DFT results

r2SCAN+rVV10 run on Cs1 H1 O4 S1 [No. 2] finished: ρ = 3.27 g/cc, E_compound − E_competing phases = 11 meV/atom, cohesive energy = 4.22 eV per atom [experimental value: Cs1 H1 O4 S1 (P21/c): density 3.352 g/cm³ (289 K)]
r2SCAN+U run on Ca1 O3 Ti1 [No. 161] finished: atomic volume = 11 Å³ per atom [experimental value: Ca1 O3 Ti1 (Pnma): volume 11.17 Å³/atom (diffraction)]